Calculated properties

formula; space group; case; method; calculated band gap [eV]; measured
PtAg; P-6m2, #187; -; WC; 0.00; -
BiSc2N3; Immm; -; PBE; 0.51; -
rhombohedral Ba2BiTaO6; -; -; HSE03; 3.37; Ba2BiTaO6 (R-3): band gap = 3.2 eV (film, 40 nm, optical absorption)
ordered Ge0.5Sn0.5SSe; -; 2D sheet; PBEsol; 0.38; -
TiCr3Al2C2; P3m1; -; LDA; 0.00; -
ordered Mg0.375Hg0.375Zn0.25Se; Cmm2, #35; -; LDA; 0.68; -
Sc2Hf5ZrN2; Amm2; -; PBEsol; 0.00; -
ordered MgSe0.25Te0.75; P3m1, #156; +1% biaxial strain in the (0001) plane; GW (G0W0 from PBE); 3.16; -
Fe5Co2PtNi2; P4/mmm, #123; at 6 GPa; PBEsol; 0.00; -
BaNiF4; Cmc21; -; LAK; 3.04; -
InGaAl4P6; P3m1; -; PBE0@PBE; 2.48; -
Li4ZrCO6; C2; -; PBEsol; 4.32; -